CsRuF3 (P4/mmm)
functional: HSE06
largest atomic moment: 2.85 μB
magnetisation: 0.00 T
lead of parallel spins over the best other order: -139 meV per magnetic atom

Ba<sub>2</sub>Pt (R-3m)
functional: r2SCAN
net moment: 0.0 μB/atom

I<sub>2</sub>KTl (Cm)
functional: r2SCAN
density: 4.30 g/cm³
energy above competing phases: 30 meV/atom
cohesive energy: 2.56 eV/atom

Ca<sub>2</sub>H<sub>4</sub>MgTe (P4/mmm)
functional: r2SCAN
density: 3.20 g/cm³
energy above competing phases: 107 meV/atom
cohesive energy: 2.91 eV/atom

TaOI<sub>3</sub> (tantalum oxytriiodide) (C2/m)
functional: DD-r²SCANH with spin-orbit coupling
calculated band gap: 2.1 eV

Hf<sub>3</sub>Sn (Pm-3n)
functional: r2SCAN
net moment: 0.0 μB/atom

DyB3O6 (P21/c)
functional: r²SCAN+rVV10
remark: 4f moments left out
net moment: 0.0 μB/atom

Al<sub>2</sub>CdS<sub>3</sub>Se (Pc), start: r²SCAN
functional: GW (G0W0@r²SCAN)
calculated band gap: 4.4 eV

Cl<sub>6</sub>TiTl<sub>2</sub> (Fm-3m)
functional: r2SCAN
volume: 27 Å³/atom

AgRb<sub>2</sub>Se<sub>4</sub>V (I-42m)
functional: r²SCAN+rVV10
energy of formation: -0.9 eV/atom

NiAs2O6 (P-31m)
functional: HSE06
calculated band gap: 4.5 eV

Cr<sub>3</sub>FHO<sub>5</sub> (Cm)
functional: r2SCAN
density: 4.51 g/cm³
energy above competing phases: 23 meV/atom
cohesive energy: 5.01 eV/atom
states at Fermi level: 0.23 per eV per atom

SnBr2 (C2/m)
functional: r²SCAN+rVV10
volume: 31 Å³/atom

Li5CuS3 (P3m1)
functional: r2SCAN
density: 2.41 g/cm³
energy above competing phases: 13 meV/atom
cohesive energy: 3.57 eV/atom

EuO<sub>6</sub>Pb<sub>2</sub>Sb (R-3)
functional: r2SCAN
density: 8.78 g/cm³
energy above competing phases: 41 meV/atom
cohesive energy: 4.61 eV/atom

Ac<sub>2</sub>BiI<sub>6</sub>Li (Cm)
functional: r²SCAN+D4
energy of formation: -1.5 eV/atom

Y4Ir7Ge6 (Im-3m)
functional: r2SCAN
volume: 17 Å³/atom

Na2MgS2 (P-3m1)
functional: r²SCAN+rVV10
energy of formation: -1.3 eV/atom

EuSi<sub>2</sub> (europium disilicide) (P6/mmm)
functional: r2SCAN
shear modulus: 28 GPa
Young's modulus: 74 GPa

Fe<sub>4</sub>Rh<sub>5</sub>Sb (C2/m)
functional: PBE
density: 10.05 g/cm³
energy above competing phases: 53 meV/atom
cohesive energy: 5.19 eV/atom
states at Fermi level: 1.01 per eV per atom

AgBCs<sub>2</sub>Se<sub>4</sub> (P-1)
functional: r²SCAN+rVV10
density: 4.63 g/cm³
energy above competing phases: 52 meV/atom
cohesive energy: 3.45 eV/atom

CS<sub>3</sub>U<sub>5</sub> (P6<sub>3</sub>/mcm), spin polarisation off
functional: r2SCAN
volume: 17 Å³/atom

CH<sub>3</sub>SBr (P2<sub>1</sub>)
functional: r²SCAN+D4
net moment: 0.0 μB/atom

Ba2Cd(BO3)2 (R-3m)
functional: HSE06
energy of formation: -2.5 eV/atom

Sr2NiO2Cl2 (I4/mmm)
functional: PBE
volume: 18 Å³/atom

LaZn<sub>2</sub> (Fd-3m)
functional: PBE
energy of formation: -0.3 eV/atom
experiment: LaZn2 (Imma): formation enthalpy -101.1 kJ/mol (powder, 298 K, solution calorimetry in liquid tin)

La<sub>2</sub>NiO<sub>6</sub>Tc (P2<sub>1</sub>/c)
functional: r²SCAN+U
largest atomic moment: 1.64 μB
magnetisation: 0.00 T
lead of parallel spins over the best other order: -105 meV per magnetic atom

Ba<sub>3</sub>Cl<sub>2</sub>Ga<sub>2</sub>O<sub>5</sub> (I4/mmm)
functional: HSE06
calculated least direct gap: 3.22 eV

Ba<sub>2</sub>Ni<sub>3</sub>O<sub>9</sub>Sr<sub>2</sub> (C2)
functional: r2SCAN
net moment: 0.0 μB/atom

alpha′-gallium sesquisulfide (Cc)
functional: r2SCAN
density: 3.56 g/cm³
energy above competing phases: -32 meV/atom
cohesive energy: 3.72 eV/atom
experiment: density 3.7 g/cm³, cohesive energy 3.92 eV per atom (heats of formation)

Ba3V2O5I2 (I4/mmm)
functional: r²SCAN+rVV10
volume: 20 Å³/atom

HfO<sub>4</sub>Pb<sub>2</sub> (Aea2)
functional: r²SCAN+rVV10
energy of formation: -2.3 eV/atom